Simulation summary

SrTiPt<sub>2</sub>Ga (#119), -1.5% biaxial strain in the (001) plane by HISS (remark: without LO-TO splitting) → highest phonon wavenumber at q = 0 (without LO–TO splitting) 244 cm-1
GaAl<sub>5</sub>P<sub>6</sub> (#115), at 4 GPa by DFT (PBEsol) (remark: without LO-TO splitting) → highest phonon wavenumber at q = 0 (without LO–TO splitting) 499 cm-1
TiMoGe<sub>2</sub> (#44) by DFT (PBEsol) (remark: without LO-TO splitting) → highest phonon wavenumber at q = 0 (without LO–TO splitting) 289 cm-1
Y<sub>2</sub>CrN (#166), +1.5% biaxial strain in the (0001) plane by DFT (PBEsol) (remark: without LO-TO splitting) → highest phonon wavenumber at q = 0 (without LO–TO splitting) 353 cm-1
WPt (Pmma) by vdW-DF2 (remark: without LO-TO splitting) → highest phonon wavenumber at q = 0 (without LO–TO splitting) 157 cm-1
Ga<sub>2</sub>Al<sub>3</sub>Se<sub>8</sub> (#12) by MACE-MPA-0 (machine-learned potential) (remark: without LO-TO splitting) → highest phonon wavenumber at q = 0 (without LO–TO splitting) 285 cm-1
PtSe<sub>2</sub> (#166), at 0.5 GPa by HSE06+D3(BJ) (remark: without LO-TO splitting) → highest phonon wavenumber at q = 0 (without LO–TO splitting) 246 cm-1
KLiZnSe2 (I-4m2) by SOGGA (remark: without LO-TO splitting) → highest phonon wavenumber at q = 0 (without LO–TO splitting) 387 cm-1
Y5B (R-3m) by r2SCAN meta-GGA (remark: without LO-TO splitting) → highest phonon wavenumber at q = 0 (without LO–TO splitting) 430 cm-1
PdCoO<sub>2</sub> delafossite, +1.5% uniaxial strain along [0001], other dimensions held by r2SCAN meta-GGA (remark: without LO-TO splitting) → highest phonon wavenumber at q = 0 (without LO–TO splitting) 686 cm-1; vs experiment: unstrained PdCoO2 (delafossite, R-3m): highest zone-centre phonon = 730 cm⁻¹ (single crystal)
ordered Al<sub>0.5</sub>Ga<sub>0.5</sub>N (#160), +1.6% biaxial strain in the (0001) plane, other dimensions held by r2SCAN meta-GGA (remark: without LO-TO splitting) → highest phonon wavenumber at q = 0 (without LO–TO splitting) 780 cm-1
In<sub>2</sub>Sb<sub>2</sub>S<sub>3</sub>Te<sub>3</sub> (#166), on the lattice of Bi2Sb2S3Te3 by r2SCAN+D3(BJ) (remark: without LO-TO splitting) → highest phonon wavenumber at q = 0 (without LO–TO splitting) 231 cm-1
alpha-TeO2 (P41212), -3% biaxial strain in the (110) plane by r2SCAN meta-GGA (remark: without LO-TO splitting) → highest phonon wavenumber at q = 0 (without LO–TO splitting) 778 cm-1; vs experiment: unstrained TeO2 (alpha-TeO2 tetragonal, P41212): highest zone-centre phonon = 784 cm⁻¹ (single crystal, polarized Raman)
InGaZnO<sub>4</sub> (#160), +0.75% uniaxial strain along [1-100] by DFT (PBEsol) (remark: without LO-TO splitting) → highest phonon wavenumber at q = 0 (without LO–TO splitting) 626 cm-1
CoCrF<sub>6</sub> (#148), on the lattice of CoWF6 by r2SCAN meta-GGA (remark: doubtful: the run may have ended in a false, metastable or unconverged electronic or spin state; without LO-TO splitting) → highest phonon wavenumber at q = 0 (without LO–TO splitting) 712 cm-1
Sc<sub>2</sub>Co<sub>3</sub>Ga (#166), +1% uniaxial strain along [1-100] by DFT (PBEsol) (remark: without LO-TO splitting) → highest phonon wavenumber at q = 0 (without LO–TO splitting) 351 cm-1
CdAl<sub>4</sub>P<sub>4</sub>Te (#160), +2% uniaxial strain along [11-20], other dimensions held by r2SCAN meta-GGA (remark: without LO-TO splitting) → highest phonon wavenumber at q = 0 (without LO–TO splitting) 446 cm-1
PbGe<sub>4</sub>C (#156) by HSE06 hybrid DFT (remark: without LO-TO splitting) → highest phonon wavenumber at q = 0 (without LO–TO splitting) 668 cm-1
CoAuCu (#156), +3% biaxial strain in the (11-20) plane by HSE06 hybrid DFT (remark: without LO-TO splitting) → highest phonon wavenumber at q = 0 (without LO–TO splitting) 204 cm-1
RhRu (#221), on the lattice of RhAl by DFT (PBEsol) (remark: without LO-TO splitting) → highest phonon wavenumber at q = 0 (without LO–TO splitting) 204 cm-1
Ni<sub>3</sub>CuSi<sub>2</sub> (#191) by MACE-MPA-0 (machine-learned potential) (remark: without LO-TO splitting) → highest phonon wavenumber at q = 0 (without LO–TO splitting) 390 cm-1
AlCoRhNi (#47) by SevenNet-0 (machine-learned potential) (remark: without LO-TO splitting) → highest phonon wavenumber at q = 0 (without LO–TO splitting) 299 cm-1
V<sub>2</sub>PdSi<sub>2</sub> (#71), on the lattice of Ti2PdSi2 by HSE03 (remark: without LO-TO splitting) → highest phonon wavenumber at q = 0 (without LO–TO splitting) 478 cm-1
PbSi<sub>3</sub>CGe<sub>3</sub> (#25) by GFN1-xTB (tight binding) (remark: without LO-TO splitting) → highest phonon wavenumber at q = 0 (without LO–TO splitting) 732 cm-1